Simulation summary

Calculations on rhombohedral Cd2Zn3Ga3 in R32 (biaxially strained by +3% in the (0001) plane) with r²SCAN yield a volume of 17.9 Å^3/atom. Calculations on monoclinic CoRuNi16 in C2/m with PBEsol yield a D(E) averaged from about 0.4 eV below to about 0.4 eV above EF of 1.409 states/eV per atom, a spin polarisation of the electronic states near the Fermi level of -50.35 % and a max. atomic spin moment ms of 1.914 μB. With r²SCAN, we obtain for monoclinic MgNi2O3 in C2/c (remark: not the ground state) a magnetic moment of 0.67 μ_B/atom. With SOGGA, we obtain for TaRh6Au2 in Immm a volume of 14.4 Å^3/atom. Calculations on trigonal Mg2Zn4SeTe5 in P3m1 with HSE06 yield an enthalpy of formation of -0.77 eV per atom. With LDA, we obtain for monoclinic Zr8MnNi in C2/m (+1.5% strain along the [010] axis, no transverse cell relaxation) a D(E) averaged from about 0.2 eV below to about 0.2 eV above EF of 1.273 states/eV per atom. With rVV10, we obtain for hexagonal Fe3SnTe2 in P6_3/mmc a softest optical mode frequency at q = 0 (negative if unstable) of 19.77 cm^-1. Calculations on L10 FeNi in P4/mmm with PBEsol yield a volume of 10.7 Å^3/atom. Measurements on it find a volume of 11.49 Å³/atom (diffraction). With r²SCAN, we obtain for orthorhombic BaZnPbGa2 in Imm2 a D(E) averaged from about 0.2 eV below to about 0.2 eV above EF of 0.301 states/eV per atom, a G_VRH of 23.45 GPa, a Hill-averaged Young's modulus of 60.22 GPa, a Hill-averaged Poisson ratio of 0.284, a longitudinal wave velocity of the polycrystalline aggregate of 3.271 km s⁻¹ and an isotropic aggregate VS of 1.796 km s⁻¹. With r2SCAN+rVV10, we obtain for SnBi4S7 in P-3m1 a CBM effective mass of 0.25 m0. Calculations on cubic Rb3SbTe4 in I-43m with LDA yield a theoretical lowest direct band-gap energy E_dir of 0.636 eV. Calculations on tetragonal W3MoO12 in I4mm (12 GPa) with HSE06 yield a volume of 13.1 Å^3/atom.